Formula, Space group, Case, experiment, Functional, Remark, Theoretical energy band gap [eV]
ScZn₃AlO₆, R3m, -1.5% isotropic strain within the (11-20) plane, -, HSE06, -, 3.9
Au₃VS₃Te, R3m, -, -, OFR2, -, 0.7
Ga3AlN3P, Imm2, Cm order with 42% unlike pairs, -, HLE17, -, 0.0
In₂O₃, Cmc2₁, +1.5% isotropic strain within the (001) plane, In2O3 (Ia-3): optical gap = 3.75 eV (undoped), r2SCAN+rVV10, -, 1.6
CuIn₂PtO₆, R3, -, -, r2SCAN-L, -, 0.0
InYAl₂N₄, P3m1, "ε_biax = +3% in the (0001) plane, all other strains zero", -, M06-2X, -, 4.9
W₂Pt₂S₃Se₅, Pm, -, -, TM, -, 0.0
Co8Fe4AlSi3, Pm-3m, -, -, r2SCAN-L, -, 0.0
YNiGe2, Cmcm, +2% biaxial strain in the (010) plane, -, PBEsol, -, 0.0
Mg₃Cd₂Zn₃O₈, Cm, -, -, r2SCAN+rVV10, -, 1.0
GaIn₃AlN₅, R3m, "ε_[11-20] = -0.75%, uniaxial", -, r2SCAN+D4, -, 0.4
TiTa3Nb2Ru6, P4mm, -, -, HSE06, -, 0.0
Ag₃Cu₅, P2/m, +3% isotropic strain within the (001) plane, -, HSE06, -, 0.0
CaRhAs, P2₁3, under 6 GPa, -, LDA, -, 0.0
NaCl-type SnTe, -, "ε_[001] = -0.8%, uniaxial", "unstrained SnTe (rock salt, Fm-3m): band gap = 0.18 eV", AM05, -, 0.0
SrB₂S₄, I4/m, -, -, HSE06, -, 3.8
Al₂Se₃, Pna2₁, under 6 GPa, "Al2Se3 (wurtzite, P63mc) at ambient pressure: band gap = 3.1 eV (298 K)", HSE06, -, 1.7
Zr₂AgAuZn₄, Amm2, -, -, HSE06, -, 0.0
MgSiO₃ orthopyroxene, -, -, "band gap = 8.8 eV (enstatite, 300 K, normal-incidence specular reflectance)", HSE06, -, 6.7
KRhBr₆, R-3, -, -, HSE06, "doubtful: a missing or small moment may come from starting with too little spin, or none", 0.0
Zr₄NiSi₄, C2/m, -, -, HSE06, -, 0.0
Li₂AlGaSe₄, I-4, -, -, PBEsol, -, 2.5
MnSnF₆, P-1, -, -, HSEsol, -, 4.0
LuCu₂Si, Cmcm, "ε_biax = +2% in the (100) plane, all other strains zero", -, r²SCAN, -, 0.0
InSbF₆, R-3, -, -, rSCAN, -, 3.8
YNi₄Si₆, I-42m, lattice fixed to that of YRu₄Si₆, -, HSE06, -, 0.0
Te₂Se, R3m, -, -, r²SCAN, -, 0.6
CoPtPd2Si5, P3m1, -, -, AM05, -, 0.0
InGaS₃, Cmc2₁, "ε = +1% along [001], all other strain components zero", unstrained InGaS3 (P61): band gap = 2.73 eV (imaging spectroscopic ellipsometry), r2SCAN+D3(BJ), -, 2.2
Pb₂MgSnSe₂S₂, Pm, lattice fixed to that of Pb₂CdSnSe₂S₂, -, N12-SX, -, 0.2
ScB₃N₄, Amm2, ordered variant in Imm2, -, HSE06, doubtful: a label or description may not fit the structure that was computed, 1.7
LiTiRhGe, F-43m, on the lattice of LiHfRhGe, -, HSE06, -, 1.7